{"compound": "Ca2 I1 N1", "space_group": "P63/mmc", "method": "r²SCAN", "volume per atom [Å^3/atom]": 23}
{"compound": "Mg1 Ni1 O6 Si2", "space_group": "C2/c", "method": "r2SCAN+U", "volume per atom [Å^3/atom]": 10}
{"compound": "AgZnGaF6", "space_group": "P-31c", "method": "r²SCAN", "volume per atom [Å^3/atom]": 14}
{"compound": "Mg1 O9 V3", "space_group": "C2/c", "method": "r²SCAN", "volume per atom [Å^3/atom]": 16}
{"compound": "α-SrCN2", "space_group": "Pnma", "method": "r²SCAN", "volume per atom [Å^3/atom]": 17, "lab value": "SrCN2 (R-3m): volume = 17.12 Å³/atom (293 K, diffraction)"}
{"compound": "Ca4 O1 P1 Sb1", "space_group": "I4mm", "method": "r²SCAN", "volume per atom [Å^3/atom]": 24}
{"compound": "O9 V3 Zr1", "space_group": "Cc", "method": "r2SCAN+U", "volume per atom [Å^3/atom]": 17}
{"compound": "Cr1 F6 In2", "space_group": "P-1", "method": "r2SCAN+U", "volume per atom [Å^3/atom]": 14}